First-principles data

Calculations on B2NP [I-42d] (+0.5% biaxial strain in the (110) plane) with PBEsol yield a mean atomic volume of 8.6 Å3/atom.
With r2SCAN, we obtain for NaCl-type strontium sulfide (+1.2% [111] uniaxial strain) a mean atomic volume of 27.8 Å3/atom. When unstrained SrS (Fm-3m) is measured, the volume is 27.27 Å³/atom (diffraction).
Calculations on hcp magnesium [No. 194] with LDA yield a mean atomic volume of 21.6 Å3/atom. In experiments on it, the volume is 23.79 Å³/atom (diffraction).
Calculations on MgZnO2 [R-3m] (-0.75% biaxial strain in the (11-20) plane) with PET-OMAD-S (machine-learned potential) yield a mean atomic volume of 9.4 Å3/atom.
With r2SCAN, we obtain for HfZr2TiN4 [I-4m2] a mean atomic volume of 11.4 Å3/atom.
With PET-OMat-S (machine-learned potential), we obtain for TiTaN [P3m1] a mean atomic volume of 13.0 Å3/atom.
With PET-MAD-S 1.6 (machine-learned potential), we obtain for BeHgS2 [No. 115] a mean atomic volume of 19.5 Å3/atom.
Calculations on Ge (germanium) ((001)-plane biaxial strain: -1.5%) with Tersoff (force field) yield a mean atomic volume of 22.2 Å3/atom. Measurements on unstrained Ge (Fd-3m) find a volume of 22.64 Å³/atom (298 K, diffraction).
With rev-vdW-DF2, we obtain for BN [P-6m2] (at 1.5 GPa) a mean atomic volume of 8.6 Å3/atom. As measured, BN (F-43m) at ambient pressure has a volume of 5.91 Å³/atom (diffraction).
With PBE, we obtain for L12 scandium trialuminide ((111)-plane biaxial strain: +1.6%) a mean atomic volume of 17.7 Å3/atom.
With PET-MAD-S 1.6 (machine-learned potential), we obtain for WMoC [No. 119] a mean atomic volume of 12.4 Å3/atom.
With PBEsol, we obtain for ordered Cd0.25Zn0.75O [No. 8] a mean atomic volume of 12.9 Å3/atom.
Calculations on CdSnS2 [No. 115] with MS2 yield a mean atomic volume of 29.3 Å3/atom.
Calculations on wurtzite cadmium selenide [No. 186] with LDA yield a mean atomic volume of 27.6 Å3/atom. In experiments on CdSe (P63mc), the volume is 28.05 Å³/atom (diffraction).
With AM05, we obtain for TiRuNiAl [No. 99] a mean atomic volume of 13.1 Å3/atom.
Calculations on Cu (copper) with PBEsol yield a mean atomic volume of 11.3 Å3/atom. Experimentally, it has a volume of 11.81 Å³/atom (diffraction).
Calculations on CdBeSSe [No. 156] with PET-OMAD-S (machine-learned potential) yield a mean atomic volume of 20.6 Å3/atom.
With PET-MAD-S 1.6 (machine-learned potential), we obtain for K4CdAs2 [No. 166] a mean atomic volume of 38.4 Å3/atom. When it is measured, the volume is 38.42 Å³/atom (diffraction).
With PET-OMAD-S (machine-learned potential), we obtain for GaAl2As3 [No. 119] a mean atomic volume of 22.9 Å3/atom.
Calculations on wurtzite ZnTe [P63mc] (at 6 GPa) with r2SCAN yield a mean atomic volume of 25.7 Å3/atom. Measurements on ZnTe (P63mc) at ambient pressure find a volume of 27.59 Å³/atom (diffraction).
Calculations on ordered Mg0.5Cd0.5S [No. 115] with PBEsol yield a mean atomic volume of 23.5 Å3/atom.
With PBEsol, we obtain for tetragonal cesium superoxide a mean atomic volume of 22.3 Å3/atom. As measured, it has a volume of 24.55 Å³/atom (diffraction).
With r2SCAN, we obtain for CaSn [No. 63] a mean atomic volume of 30.3 Å3/atom.
With PET-MAD-S 1.6 (machine-learned potential), we obtain for zinc-blende cadmium sulfide a mean atomic volume of 25.4 Å3/atom. As measured, it has a volume of 24.81 Å³/atom (diffraction).